Simulation summary

| crystal | symmetry | case | theory | remark | maximum zone-center phonon frequency (no LO-TO splitting) [cm^-1] | measured |
|---|---|---|---|---|---|---|
| ZrSiC2 | P3m1, no. 156 | - | PET-MAD-S 1.6 (machine-learned potential) | without LO-TO splitting | 887 | - |
| Al4NPSb2 | R3m, no. 160 | - | PET-OMat-S (machine-learned potential) | without LO-TO splitting | 661 | - |
| LiAg | Pm-3m, no. 221 | using the ScAg cell parameters | CHGNet 0.3.0 (machine-learned potential) | without LO-TO splitting | 162 | - |
| CaPb3I8 | - | sheet, +3% biaxial strain in its plane | RPBE | without LO-TO splitting | 146 | - |
| ordered Sn0.25Ge0.25Si0.5O2 | P3m1, no. 156 | - | rigid-ion Morse (force field) | without LO-TO splitting | 1146 | - |
| PbSnSe2 | R-3m, no. 166 | - | DFT-PBE | without LO-TO splitting | 137 | - |
| ZrW2 | Fd-3m, no. 227 | biaxially strained by -1.2% in the (001) plane | EAM (force field) | without LO-TO splitting | 268 | - |
| rock-salt NaBr | Fm-3m | - | PBE+D3(BJ) | without LO-TO splitting | 146 | NaBr (Fm-3m): highest zone-centre phonon 135 cm⁻¹ (film, far-infrared transmission) |